Computed values

HfSn₃Zr₄P₂ (hafnium tin zirconium phosphide) in Fmmm by PBEsol → volume 23.7 Å³/atom
Ti₃Al (trititanium aluminide) in Pmmn by PET-OMAD-S (machine-learned potential) → volume 16.2 Å³/atom [expt.: Ti3Al (P63/mmc): volume 16.72 Å³/atom (300 K, diffraction)]
CN₃Nb₂Ta₂ in P3m1 by PET-MAD-S 1.6 (machine-learned potential) → volume 11.1 Å³/atom
NO₂SrTa in P4mm by SevenNet-l3i5 (machine-learned potential) → volume 13.7 Å³/atom
ordered Ta₀.₅Nb₀.₅N in Pmma by PET-OMat-S (machine-learned potential) → volume 10.8 Å³/atom
CSi₇ in R3 by r²SCAN → volume 15.9 Å³/atom
LaAg2GeSi in I4mm, +1.2% biaxial strain in the (001) plane by HSE06 → volume 20.6 Å³/atom
Sr2Au4ZnGaIn2 in C222 by SOGGA → volume 22.4 Å³/atom